We ran PBEsol on HfO2 (space group C2/m) and found that its volumetric mass density is 8.181 g/cm³, its average nearest-neighbor distance ⟨dNN⟩ is 1.981 Å, its unit cell dimension a is 13.06 Å, its length of lattice vector b is 3.940 Å, its unit-cell parameter c is 6.950 Å and its cell angle beta (conventional cell) is 107.1 degrees. When HfO2 (tetragonal, P42/nmc) is measured, the density is 10 g/cm³.
We ran GW (G0W0 from PBE) on HfSnS2Se2 (space group P3m1) (+1% biaxial strain in the (0001) plane) and found that its calculated band gap is 0.91 eV.
When wurtzite GaAs is calculated with WC (remark: without LO-TO splitting), the maximum zone-center phonon frequency (no LO-TO splitting) is 268 1/cm. Measurements on GaAs (P63mc) find a highest zone-centre phonon of 267 cm⁻¹ (nanostructure, Raman scattering at room temperature).
When rock-salt CrN (space group Fm-3m) is calculated with LDA (remark: not the ground state), the V/N is 7.9 Å^3/atom. Experiment gives CrN (Fm-3m) a volume of 8.92 Å³/atom (diffraction).
When a nanosheet of CaCdCl4 (uniaxial ΔL/L0 = +3% along the in-plane direction orthogonal to a shortest lattice vector) is calculated with r2SCAN, the calculated band gap is 4.64 eV.
We ran GW (G0W0 from PBE) on Cd2Zn2S3Se (space group P3m1) (+3.6% uniaxial strain along [1-100]) and found that its calculated band gap is 1.50 eV.
When Fe6CoPt5 (space group P4/mmm) is calculated with PBEsol, the formation enthalpy is -0.17 eV/atom.
When Ca2NI (space group R-3m, #166) (uniaxial ε_[11-20] = -3%, ε⊥ = 0) is calculated with PBEsol, the average nearest-neighbor distance ⟨dNN⟩ is 2.625 Å, the d_min(Ca–first shell) is 2.429 Å and the longest Ca–X distance (X = first-shell neighbor) is 2.487 Å.
When HfVSi4 (space group Amm2, #38) (shear strain of +6.75% between the [100] and [010] directions) is calculated with PBEsol, the calculated band gap is 0.00 eV.
We ran PET-OMat-S (machine-learned potential) on SnSi5 (space group C2/m, #12) and found that its frequency of the lowest Γ-point optical mode (negative values denote imaginary frequencies) is 61.76 1/cm.
We ran PBE+D3(BJ) on AgP2SbSe6 (space group C2, #5) (remark: doubtful) and found that its me* is 0.51 mₑ.
We ran WC on a sheet of GeSnSe4 and found that its calculated band gap is 0.27 eV.